DFT results

r²SCAN run on trigonal ordered Ga₀.₅Al₀.₅N in P3m1, P3m1 order with 12% unlike pairs finished: mean atomic volume = 10.9 Å^3/atom
HSE run on Zn2TeSO8 in P-4m2 finished: mean atomic volume = 22.7 Å^3/atom
r²SCAN run on NiAs-type NbS in P63/mmc, -2.25% uniaxial strain along [11-20] finished: mean atomic volume = 15.5 Å^3/atom; vs experiment: unstrained NbS (P63/mmc): volume 15.42 Å³/atom (diffraction)
HISS run on Hf5C4O in R-3m finished: mean atomic volume = 12.3 Å^3/atom
HSE run on NbRu4Al3 in Cmmm finished: mean atomic volume = 13.7 Å^3/atom
MACE-MPA-0 (machine-learned potential) run on hexagonal SnInCa in P6₃/mmc, at 2 GPa finished: mean atomic volume = 27.0 Å^3/atom
HSE12s+SOC run on tetragonal Tl₆Pd in P4/mmm finished: mean atomic volume = 27.5 Å^3/atom
MACE-MPA-0 (machine-learned potential) run on cubic Cu₃Mo in Pm-3n finished: mean atomic volume = 13.3 Å^3/atom
CHGNet 0.3.0+D3(BJ) (machine-learned potential) run on monoclinic C₆Br₆ in P2₁/c (remark: doubtful: it relaxed to a cell whose proportions differ from the given one's by over 8%) finished: mean atomic volume = 20.4 Å^3/atom
GGA-PBEsol run on monoclinic MoSr₃O₆ in P2₁/c, +2% biaxial strain in the (100) plane finished: mean atomic volume = 14.8 Å^3/atom
r²SCAN run on wurtzite-stannite SnHgAg₂Se₄, -1% uniaxial strain along [001] finished: mean atomic volume = 28.1 Å^3/atom; vs experiment: unstrained SnHgAg2Se4 (Pmn21): volume 27.13 Å³/atom (diffraction)
GGA-PBEsol run on tetragonal ordered ScW₀.₅Mo₀.₅ in P4mm finished: mean atomic volume = 19.1 Å^3/atom
r²SCAN+rVV10 run on rhombohedral BiGaS in R-3m finished: mean atomic volume = 24.1 Å^3/atom
r²SCAN run on triclinic Ti₄CaSrO₁₀ in P1 finished: mean atomic volume = 13.0 Å^3/atom
r²SCAN run on B2 IrAl in Pm-3m, at 16 GPa finished: mean atomic volume = 12.7 Å^3/atom
GGA-PBEsol run on tetragonal PbRh₂Cr in I4/mmm, +2% biaxial strain in the (001) plane finished: mean atomic volume = 15.7 Å^3/atom